Na2MgSn [P63/mmc] (-1% uniaxial strain along [0001]) was studied in PBEsol, where its calculated band-gap energy equals 0.00 eV.
hafnium silicon selenide (HfSiSe) [P4/nmm, #129] was studied in LDA, where its ΔEf equals -1.13 eV/atom.
Within rev-vdW-DF2, Sr3Zr2O7 (strontium zirconium oxide) [I4/mmm, #139] is found to have a calculated band-gap energy of 3.21 eV.
Sr3CrN3 (strontium chromium nitride) [P6_3/m, #176] was studied in LDA, where its density of states within about 0.4 eV of the Fermi energy equals 0.302 states/eV per atom.
rutile TiO2 [P42/mnm] was studied in MACE-MPA-0 (machine-learned potential), where its energy relative to anatase equals 29.34 meV/atom.
Within PBE+D3(BJ), Al2PCl2Br [P2/m, #10] ([001], [010] shear strain component = +1.5%) (remark: without LO-TO splitting) is found to have a maximum zone-center phonon frequency (no LO-TO splitting) of 539 1/cm.
hcp magnesium [P6_3/mmc, #194] (hexagonal close-packed starting structure) was studied in PBEsol (remark: doubtful), where its Fermi-surface average of vF equals 9.198 10⁵ m/s.
lanthanum scandate (LaScO3) [C2/m, #12] was studied in r2SCAN, where its calculated minimum direct band gap equals 4.330 eV. In experiments on LaScO3 (Pnma), the band gap is 6.0 eV (onset of optical conductivity).